| formula | space group | system | experiment | method | remark | ionization potential [eV] |
|---|---|---|---|---|---|---|
| layered α-LiAlO2 (11-20) | - | 8.4 Å thick | - | PBE+D3(BJ) | - | 5.9 |
| ordered AlP0.5As0.25Sb0.25 (11-20) | R3m, rhombohedral | 8.0 Å thick | - | HSEsol | - | 5.6 |
| AgAsO2 | C2 | (001) surface, 6.3 Å film | - | PBEsol | - | 5.2 |
| rock-salt TlBr (001) | Fm-3m, cubic | 6.8 Å thick | - | PBE | - | 5.5 |
| GaSb (110) | - | 8.6 Å thick | ionisation energy 4.91 eV ((110) face) | PBEsol | - | 4.6 |
| InP (110) | - | 8.4 Å thick | ionisation energy 5.77 eV (single crystal, (110) face, 1x1 surface) | PBE | - | 5.2 |
| InGaSe2 | R3m | sheet, 4 layers | - | r²SCAN | doubtful | 5.9 |
| alpha-SnS | Pnma | sheet, 1 layer | SnS (Pnma): ionisation energy 4.71 eV (single crystal, 300 K, XPS) | LDA | - | 4.9 |
| Al2NP | R3m | (11-20) surface, 3.4 Å film | - | HSE06 | - | 6.5 |
| YCN (010) | C2/m, monoclinic | 9.3 Å thick | - | r²SCAN | - | 2.9 |
| InN (11-20) | - | 7.2 Å thick | - | B3LYP | - | 6.1 |
| ordered W0.5Mo0.5O3 | Pmn21, orthorhombic | atomically thin sheet, 2 layers thick | - | r²SCAN | - | 9.2 |
| GaBP2 (11-20) | R3m, rhombohedral | 7.1 Å thick | - | LDA | - | 5.6 |
| ordered GeS0.5Se0.5 | Pmc21, orthorhombic | atomically thin sheet, 4 layers thick | GeS0.5Se0.5 (alloy, Pnma): ionisation energy 5.6 eV (XPS) | rev-vdW-DF2 | doubtful | 4.9 |
| chalcopyrite-type ZnGeP2 (110) | - | 5.8 Å thick | - | PBE+D3 | - | 5.4 |
| ordered GaAs0.8Sb0.2 (11-20) | R3m, rhombohedral | 6.2 Å thick | - | PBE | - | 4.9 |
| Ag2GeS3 (010) | Cmc21, orthorhombic | 10.6 Å thick | - | PBEsol | - | 5.6 |
| SnBiSbTe4 | R3m, rhombohedral | atomically thin sheet, 1 layer thick | - | rev-vdW-DF2 | - | 5.2 |
| SrZn2Sb2 (11-20) | P-3m1, trigonal | 6.8 Å thick | - | PBE | - | 3.8 |
| Cd3SSe2 (001) | Immm, orthorhombic | 11.8 Å thick | - | r²SCAN | - | 5.2 |
| HfSnS4 | C2/m, monoclinic | atomically thin sheet, 1 layer thick | - | PBEsol | - | 6.7 |
| AgAlSSe (010) | Cc, monoclinic | 8.2 Å thick | - | LDA | - | 6.0 |
| Na3AsS4 | I-43m | (001) surface, 10.5 Å film | - | LDA | - | 6.0 |
| ordered WS0.5Se1.5 | P2/m, monoclinic | atomically thin sheet, 1 layer thick | - | PBE | doubtful | 5.0 |
| Sn2CGe (11-20) | P3m1, trigonal | 3.9 Å thick | - | PBE | - | 4.2 |
| galena (PbS) | Fm-3m, cubic | (001) surface, 14.8 Å thick | PbS (Fm-3m): ionisation energy 5 eV (photoemission threshold) | LAK | - | 4.5 |
| ordered Ga0.5Al0.5P0.5Sb0.5 (11-20) | R3m, rhombohedral | 8.3 Å thick | - | HSE06@PBE | - | 5.3 |
| TiSnO4 (100) | I-4m2, tetragonal | 5.7 Å thick | - | r²SCAN | - | 6.6 |
| C-type Lu2Si2O7 (110) | - | 5.3 Å thick | - | r²SCAN | - | 6.7 |
| Mg2Zn3O5 | C2/m | (100) surface, 10.2 Å film | - | PBE | - | 5.2 |
| ordered Ba0.5Ca0.5Ga2P2 (11-20) | P-3m1, trigonal | 3.9 Å thick | - | r²SCAN | - | 3.4 |
| Si5C (100) | I-4m2, tetragonal | H-terminated 5.4 Å slab | - | PBEsol+D3(BJ) | - | 4.1 |